[r2SCAN+D3(BJ)-ATM] SrBa₂Cl₆ (P6̄2m): calculated lowest direct bandgap = 4.893 eV
[PBEsol] SnRuCoMn (Pmmm): Voigt-Reuss-Hill Poisson ratio ν_VRH = 0.306, longitudinal acoustic velocity (polycrystalline average) = 5.675 km s⁻¹, transverse sound velocity vt of the polycrystalline aggregate = 3.002 km s⁻¹, Debye characteristic temperature from elastic data = 415.6 K
[HSE06] double perovskite NbScBa₂O₆: volume = 14 Å³/atom
[vdW-DF-C09] AlBN₂ (R3m), at 5 gigapascals: calculated lowest direct bandgap = 3.801 eV
[HSE06+D3(BJ)] BiInS₃ (Cmc2₁): calculated bandgap = 2.0 eV [experimental value: BiInS3 (Pnma): band gap = 1.3 eV (film, 500 nm, optical absorption)]
[r2SCAN] AgYAs (P6₃/mmc) (remark: without LO-TO splitting): ω_max(Γ) = 208 cm^-1
[PET-OMat-S (machine-learned potential)] YLaC₄ (Cmmm): bulk modulus = 101 GPa
[PBEsol] BaSr2Sc3Sn3H3 (R32) (remark: without LO-TO splitting): ω_max(Γ) = 916 cm^-1
[HSE06] ScSF (P4/nmm): calculated bandgap = 1.6 eV
[r2SCAN] Cr₂CSn (P6₃/mmc), with the lattice vectors of V₂CSn: DOS within ~0.2 eV of EF = 0.601 states/eV per atom, spin polarization near the Fermi level = 51.67 %, largest local magnetic moment (spin contribution) = 2.428 Bohr magnetons
[r2SCAN] ZnNa₂KH₅ (Immm): volume = 13 Å³/atom
[HSE06] IrNbTa₂ (Ama2): calculated bandgap = 0.0 eV